{"formula": "Re₂Ta₂Se₅Te₃", "sg": "P3m1, #156", "xc": "GAM", "magnetic moment per atom [μB/atom]": 0.07}
{"formula": "Al₂Fe₃Dy", "sg": "P6/mmm, #191", "xc": "PBE", "length of lattice vector a [Å]": 8.891, "lattice parameter c [Å]": 4.064}
{"formula": "PbGe2Se2Te", "sg": "P3m1", "xc": "HSE06", "remark": "doubtful: it includes the strain energy of another functional's geometry", "E_form [eV per atom]": -0.24}
{"formula": "W₂Nb₃", "sg": "I4/mmm, #139", "xc": "PET-MAD-S 1.6 (machine-learned potential)", "bulk modulus K [GPa]": 151}
{"formula": "ZrSi₅N₈", "sg": "I-4, #82", "xc": "GW (G0W0@r2SCAN)", "calculated min. direct gap [eV]": 4.827}
{"formula": "Nb₄N₅", "sg": "I4/m, #87", "xc": "PBEsol", "density of electronic states g(E) within roughly 0.2 eV on either side of the Fermi level [states/eV per atom]": 0.208}
{"formula": "Hf2SSe3", "sg": "P3m1", "xc": "rev-vdW-DF2", "E_form [eV per atom]": -1.44}
{"formula": "Fe₂NaSb₂", "sg": "I4/mmm, #139", "xc": "PET-OMat-S (machine-learned potential)", "bulk modulus K [GPa]": 32}
{"formula": "Ir₃Ti₃Ge₂Si", "sg": "P-62m, #189", "xc": "PET-OMat-S (machine-learned potential)", "V/N [Å^3/atom]": 15.1}
{"formula": "CuAgNiCo", "sg": "Pmm2, #25", "case": "-0.5% uniaxial strain along [001]", "xc": "MACE-MPA-0 (machine-learned potential)", "strain energy per atom [meV/atom]": 0.155, "σ_uniaxial (tensile > 0) [GPa]": -0.768}
{"formula": "CuCNS", "sg": "P6₃mc, #186", "case": "-1.6% uniaxial strain along [1-100]", "xc": "PBEsol", "length of lattice vector a [Å]": 3.726, "lattice parameter c [Å]": 10.88, "ρ [g/cm^3]": 3.052, "mean NN distance [Å]": 1.468, "minimum first-shell coordination distance d_min of N [Å]": 1.175, "longest N bond length in the first coordination shell [Å]": 1.175, "observed": "unstrained CuCNS (P63mc): a = 3.85, c = 10.938 Å; unstrained CuCNS (phase not stated): density = 2.85 g/cm³ (288 to 298 K)"}
{"formula": "UAgGa", "sg": "P63/mmc", "xc": "SCAN+rVV10", "V/N [Å^3/atom]": 18.9}
{"formula": "Sn₂Cd₂MgSe₅", "sg": "R-3m, #166", "xc": "revTPSS", "remark": "doubtful: it includes the strain energy of another functional's geometry", "E_form [eV per atom]": -0.65}
{"formula": "CrAsS₄", "sg": "C2/m, #12", "case": "started as C2/m (form 1)", "xc": "r2SCAN+rVV10", "V/N [Å^3/atom]": 21.0}
{"formula": "NiW₅", "sg": "Cmmm, #65", "xc": "PBEsol", "V/N [Å^3/atom]": 14.9}
{"formula": "β-Sn", "sg": "I41/amd", "xc": "PBEsol", "V/N [Å^3/atom]": 26.7, "observed": "volume = 27.06 Å³/atom (298 K, diffraction)"}
{"formula": "YRu3AlP", "sg": "P-6m2", "xc": "PBEsol", "V/N [Å^3/atom]": 15.9}
{"formula": "ScGe3O6H3", "sg": "R3m", "case": "at 1.5 GPa", "xc": "GLLB-SC", "hole effective mass m_h* harmonically averaged over directions [m_e]": 4.061}
{"formula": "CdAl2O4", "sg": "P-42m", "case": "on the lattice of CdGa2O4", "xc": "HSE06", "calculated min. direct gap [eV]": 3.755, "G_VRH [GPa]": 47.15, "Young's modulus E in the Hill approximation [GPa]": 119.7, "elastic stiffness constant C11 [GPa]": 126.2, "elastic stiffness constant C12 [GPa]": 79.15, "elastic stiffness constant C13 [GPa]": 54.98}
{"formula": "CdGdAsO", "sg": "P4/nmm, #129", "xc": "PBEsol", "magnetic moment per atom [μB/atom]": 1.75}
{"formula": "ZrS5", "sg": "Cmcm", "xc": "MS2", "remark": "doubtful: it includes the strain energy of another functional's geometry", "E_form [eV per atom]": -0.72}
{"formula": "BiBaSbO₆", "sg": "P312, #149", "case": "on the lattice of BaBiAsO6", "xc": "r²SCAN", "bulk modulus K [GPa]": 122}
{"formula": "CuCaSr₄", "sg": "P4/mmm, #123", "xc": "HSE06", "E_form [eV per atom]": 0.04}
{"formula": "V3Nb3Ge2Si", "sg": "P-62m", "case": "at 20 GPa", "xc": "PBEsol", "magnetic moment per atom [μB/atom]": 0.11}
{"formula": "Pd₃CuSr₂P₄", "sg": "P-4m2, #115", "case": "-1.5% biaxial strain in the (001) plane", "xc": "revTPSS", "remark": "doubtful", "density of electronic states g(E) within roughly 0.2 eV on either side of the Fermi level [states/eV per atom]": 0.329}
{"formula": "MnN2Se2", "sg": "P-3m1", "case": "+1.5% biaxial strain in the (0001) plane", "xc": "PBEsol+SOC", "magnetic moment per atom [μB/atom]": 0.58}
{"formula": "Rh₂TaMg", "sg": "Fm-3m, #225", "xc": "HSE12", "calculated bandgap [eV]": 0.00}
{"formula": "Cd3Hg2SSe4", "sg": "R3m", "case": "+2% uniaxial strain along [0001]", "xc": "r²SCAN", "length of lattice vector a [Å]": 4.294, "lattice parameter c [Å]": 53.94, "ρ [g/cm^3]": 6.284, "mean NN distance [Å]": 2.639, "minimum first-shell coordination distance d_min of Se [Å]": 2.655, "longest Se bond length in the first coordination shell [Å]": 2.687}
{"formula": "ordered InP₀.₃₇₅Sb₀.₆₂₅", "sg": "C222, #21", "xc": "SevenNet-l3i5 (machine-learned potential)", "E_form [eV per atom]": 0.06}
{"formula": "In₃PAs₂", "sg": "Imm2, #44", "case": "-1.6% biaxial strain in the (001) plane", "xc": "r²SCAN", "length of lattice vector a [Å]": 4.205, "b-axis lattice constant [Å]": 12.61, "lattice parameter c [Å]": 6.140, "ρ [g/cm^3]": 5.359, "mean NN distance [Å]": 2.576, "minimum first-shell coordination distance d_min of P [Å]": 2.549}
{"formula": "Sr₂GeO₂Se₂", "sg": "C2/m, #12", "xc": "PBEsol", "E_form [eV per atom]": -1.88}
{"formula": "AlPb₄Ca₅", "sg": "P4/mmm, #123", "case": "at 0.5 GPa", "xc": "BEEF-vdW", "calculated bandgap [eV]": 0.00}